Simulation summary

crystal; symmetry; case; theory; volume [Å3/atom]; expt.
InCuSe₂; R3̄m; -; r2SCAN; 26; InCuSe2 (I-42d): volume 24.26 Å³/atom (diffraction)
hexagonal YSi₂; -; +1.2% uniaxial strain along [1-100]; SCAN+rVV10; 19; unstrained YSi2 (P6/mmm): volume 17.71 Å³/atom (diffraction)
4H-SnS2; P63mc; -; r²SCAN+D3(BJ); 23; -
HfNi₂Si₂; I4/mmm; -; vdW-DF2; 14; -